DFT results

When an ordered Mg<sub>0.75</sub>Hg<sub>0.25</sub>S(010) slab (space group Pmn2<sub>1</sub>) is calculated with r²SCAN, the valence band maximum below the vacuum level is 6.6 eV.
When the Sr-Zn-Al compound Sr<sub>2</sub>Zn<sub>5</sub>Al<sub>5</sub> (space group Pmmm) is calculated with r²SCAN, the bulk elastic modulus is 65 GPa.
We ran r2SCAN, for the best-conducting or the mean polarisation on Bi4AsSe7 (space group P-3m1) (remark: above a zero of ε1 at 0.30 eV that is too damped to count) and found that its lowest plasmon energy for the most conductive or the average polarisation is 16.80 eV.
We ran r2SCAN+U on Tl2TiO3 (space group Pnma) and found that its bulk elastic modulus is 25 GPa.
When Rb2Te3 (space group Pnma) is calculated with r2SCAN's bands fitted to HSE06's (with spin-orbit coupling), the HSE06+SOC band gap of the bands used is 1.37 eV.
We ran r2SCAN+rVV10 on CdZnSn<sub>2</sub>As<sub>4</sub> (cadmium zinc tin arsenide) (space group I-4) and found that its crystal density is 5.61 g/cc, its energy above the lowest-energy combination of other phases is 6 meV/atom and its E<sub>coh</sub> is 2.98 eV atom⁻¹.
We ran HSE06 with spin-orbit coupling where it matters, over all directions on the Li-Sr-Bi compound LiSrBi (space group Pnma) (carriers: both) and found that its m<sub>e</sub>* is 0.42 m_e.
When the Sc-Tc-Bi compound Sc<sub>6</sub>TcBi<sub>2</sub> (space group P-62m) is calculated with r²SCAN, the E<sub>f</sub> is -0.6 eV atom⁻¹.
We ran HSE06 with spin-orbit coupling on hexagonal potassium hexafluorogermanate (space group P6<sub>3</sub>mc) and found that its minimum direct gap minus fundamental gap from HSE06 with spin-orbit coupling is 0.00 eV and its SOC-induced band gap narrowing (HSE06) is 0.01 eV.
When the Cu-Al compound Cu<sub>3</sub>Al (space group Pmmn) is calculated with r²SCAN, the bulk elastic modulus is 152 GPa.
We ran HSE06 on ordered BeSe<sub>0.5</sub>S<sub>0.5</sub> (space group P-4m2) and found that its lattice thermal conductivity along the most conductive direction at 300 K from the Boltzmann transport equation with HSE06 is 92.94 W/(m·K).
When CaYIn (space group P63/mmc) is calculated with PBEsol with the coupling to phonons, the Sommerfeld coefficient is 1.78 mJ/(mol K²).
When gamma-Fe<sub>2</sub>WO<sub>6</sub> (temperature: 300, mass of: W, mass: 55.9) is calculated with Boltzmann equation in r2SCAN+U, with W's mass set to 55.9 (remark: without scattering by spins), the b-axis lattice thermal conductivity κ<sub>l</sub> at T = 300 K from Boltzmann transport theory in r2SCAN+U, with one element assigned a different mass is 4.07 W/(m·K) and the r²SCAN+U Boltzmann transport lattice thermal conductivity κ<sub>lat</sub> along c at 300 K with one element assigned a different mass is 6.57 W/(m·K).
When In<sub>2</sub>GeS (space group I-42d) is calculated with HSE06, the calculated min. direct gap is 0.59 eV, the crystal density is 4.98 g/cc and the energy above the lowest-energy combination of other phases is 37 meV/atom.
We ran r2SCAN+U on MgMnSnO<sub>4</sub> (magnesium manganese tin oxide) (space group Imma) and found that its magnetic moment per atom is 0.0 μ_B/atom.
When Cu<sub>2</sub>ZnGeTe<sub>2</sub>S<sub>2</sub> (space group C2) is calculated with r2SCAN+rVV10, the magnetic moment per atom is 0.0 μ_B/atom.
We ran r2SCAN+rVV10 on Cs<sub>2</sub>Hf<sub>3</sub>Se<sub>6</sub> (cesium hafnium selenide) (space group C2/m) and found that its calculated energy band gap is 0.0 eV.
When the (010) surface of HfTa<sub>3</sub>C<sub>4</sub> (hafnium tantalum carbide) (space group Cmmm) is calculated with PBEsol, the surface energy per unit area is 1.9 J/m².
When defect chalcopyrite ZnGa2Te4 (space group I-4) is calculated with r2SCAN+rVV10, harmonic, the 1D u<sub>rms</sub>(Te) at 298 K (r2SCAN+rVV10) is 0.1082 Å.
We ran r²SCAN on the Y-Au-Zn compound YAu<sub>2</sub>Zn<sub>9</sub> (space group I4<sub>1</sub>/amd) and found that its magnetic moment per atom is 0.0 μ_B/atom.
When the (101) surface of MnFeB (manganese iron boride) (space group C2/m) is calculated with r²SCAN, the surface energy per unit area is 2.4 J/m².
We ran PBEsol on NbMoGaC (niobium molybdenum gallium carbide) (space group P-3m1) and found that its resistivity of a square wire of width 8 nm at 300 K is 28.7 uOhm cm.
When the (110) surface of Y-Pt-Zn compound YPt<sub>2</sub>Zn<sub>4</sub> (space group P4<sub>2</sub>/mnm) is calculated with r²SCAN, the vacuum work function is 4.1 eV.
When Sc<sub>3</sub>Te<sub>2</sub>Se<sub>2</sub> (space group C2/m) is calculated with the Boltzmann equation for a metal (on r2SCAN's electron-phonon coupling, with PBEsol's spin-orbit correction), the electron λ<sub>mfp</sub> (300 K, r2SCAN, any SOC correction applied) is 5.9 nm, the phonon contribution to the electrical resistivity at 300 K at the r2SCAN level, with any spin-orbit coupling (SOC) correction included is 50.67 uOhm cm, the electrical resistivity of a square nanowire 8 nm wide at 300 K (r2SCAN, with any SOC correction) is 75.9 uOhm cm, the Drude momentum relaxation time of electrons at 300 K in r2SCAN, with any spin-orbit coupling correction included is 12.4 fs, the resistivity anisotropy ρ<sub>max</sub>/ρ<sub>min</sub> is 1.27 and the phonon contribution to the resistivity at T = 300 K along the best-conducting axis is 46.41 uOhm cm.
We ran r²SCAN on the (112) surface of CoNiSi4 (space group P4/mmm) (no spin) and found that its vacuum work function is 5.0 eV.
When lithium ditungstate (space group P-1) (gap: HSE06, wavelength: 589, thickness: 500) is calculated with r²SCAN, the calculated Kane energy at the minimum direct band gap is 0.02 eV.
We ran r²SCAN on LaYO<sub>2</sub>(O<sub>2</sub>) (space group Cm) and found that its atomic volume is 14 A^3/atom.
When monoclinic wolframite-type copper tungstate is calculated with r2SCAN+U, the bulk elastic modulus is 151 GPa. Measurements on CuWO4 (triclinic cuproscheelite, P-1) find a bulk modulus of 139 GPa (high-pressure powder x-ray diffraction).
When Mg8Ga (space group I4/mmm) is calculated with r²SCAN, the atomic volume is 22 A^3/atom.
We ran r2SCAN+rVV10 on a Tl<sub>2</sub>P<sub>2</sub>S<sub>6</sub>(010) slab (space group Immm) and found that its surface energy per unit area is 0.3 J/m².
We ran r2SCAN+rVV10 on ε-dititanium nitride (space group P4<sub>2</sub>/mnm) and found that its shear modulus μ is 123 GPa and its modulus of elasticity in tension is 312 GPa.
We ran r2SCAN+U on nickel ultraphosphate (space group P2<sub>1</sub>/c) and found that its r2SCAN+U BTE phonon MFP at 50% thermal conductivity accumulation at 300 K is 31.5 nm and its four-phonon scattering fraction for heat-carrying modes at 300 K from the Boltzmann transport equation with r2SCAN+U is 21.3 %.